{"formula": "Co4CaCsP4", "sg": "No. 123", "xc": "r2SCAN", "atomic volume [A^3/atom]": 17.6}
{"formula": "zinc blende beryllium polonide", "xc": "r2SCAN+rVV10", "magnetic moment per atom [μ_B/atom]": 0.00}
{"formula": "Ga2Mg4Sr", "sg": "No. 65", "xc": "r2SCAN", "magnetic moment per atom [μ_B/atom]": 0.00}
{"formula": "Y6Bi17HfO36", "sg": "P1", "xc": "r2SCAN", "remark": "the magnetic order is undecided", "magnetic moment per atom [μ_B/atom]": 0.02}
{"formula": "Nb4Ba3O13", "sg": "No. 15", "xc": "HSE06", "computed lowest direct bandgap [eV]": 5.77}
{"formula": "Al3O3N", "sg": "R-3m", "case": "neutral Al vacancy, Al-rich", "xc": "r2SCAN", "formation enthalpy [eV]": 9.09}
{"formula": "Cu16Mg7MnSn8Te32", "sg": "I-42m", "xc": "r2SCAN+rVV10", "remark": "the magnetic order is undecided", "maximum local moment m_max [Bohr magnetons]": 4.33, "saturation magnetisation μ_0M_s [T]": 0.03, "energy of the lowest non-ferromagnetic order relative to the ferromagnetic state [meV per magnetic atom]": -1}
{"formula": "(30-31) CoRe3 surface", "sg": "No. 194", "xc": "r2SCAN", "E_vac − E_F [eV]": 5.03}
{"formula": "(110) NbCoO4 surface", "sg": "No. 12", "case": "atoms: as cut", "xc": "r2SCAN+rVV10", "IE (semilocal DFT) [eV]": 6.06, "semilocal EA [eV]": 4.91}
{"formula": "Cu3Pt3S8", "sg": "R-3m", "case": "(0001) surface", "xc": "r2SCAN", "E_vac − E_F [eV]": 5.14}
{"formula": "(100) Sn12Au4Ca surface", "sg": "No. 204", "xc": "r2SCAN", "E_surf [J m-2]": 0.59}
{"formula": "chalcopyrite LiInSe2", "sg": "I-42d", "experiment": "LiInSe2 (Pna21): band gap 2.85 eV", "xc": "evGW0 from r2SCAN", "smallest direct gap from eigenvalue self-consistent GW0 [eV]": 3.26}
{"formula": "HoY3", "sg": "P63/mmc", "case": "(30-31) surface", "xc": "r2SCAN", "E_surf [J m-2]": 1.06}
{"formula": "CO2", "sg": "Pa-3", "xc": "r2SCAN+rVV10", "computed E_g [eV]": 7.51}
{"formula": "Sn2Y4C", "sg": "No. 139", "xc": "r2SCAN", "enthalpy of formation [eV atom⁻¹]": -0.84}
{"formula": "(011) Ti8NiCa3F40 surface", "sg": "No. 8", "xc": "r2SCAN", "E_surf [J m-2]": 0.21}
{"formula": "Zn2PN3", "sg": "No. 36", "xc": "r2SCAN", "bulk modulus [GPa]": 195}
{"formula": "W8Sn7PtO32", "sg": "No. 5", "xc": "r2SCAN", "bulk modulus [GPa]": 84}
{"formula": "In4SiO8", "sg": "No. 12", "xc": "r2SCAN", "computed E_g [eV]": 1.76}
{"formula": "AlFe2B2 MAB phase", "experiment": "bulk modulus 162.4 GPa (298 K, mechanical resonance)", "xc": "r2SCAN", "bulk modulus [GPa]": 231}
{"formula": "Bi2Mg2Ca", "sg": "No. 164", "xc": "HSE06", "computed lowest direct bandgap [eV]": 1.06, "computed band gap including spin-orbit coupling [eV]": 0.45}
{"formula": "Cd3HgTe4", "sg": "No. 121", "experiment": "Cd0.75Hg0.25Te (alloy, F-43m): optical gap 1.03 eV (film, electrodeposited, annealed at 300 C, optical absorption)", "xc": "HSE06", "computed lowest direct bandgap [eV]": 1.15}
{"formula": "Ag9GaSe6", "sg": "P213", "experiment": "volume 21.52 Å³/atom (diffraction)", "xc": "r2SCAN+rVV10", "atomic volume [A^3/atom]": 21.4}
{"formula": "ZnPtTi6", "sg": "No. 200", "xc": "r2SCAN", "density [g/cm3]": 7.11, "decomposition energy ΔE_d (compound minus competing phases) [meV atom⁻¹]": 14, "atomisation energy per atom [eV atom⁻¹]": 4.81, "electronic density of states at the Fermi level N(E_F) [per eV per atom]": 1.04}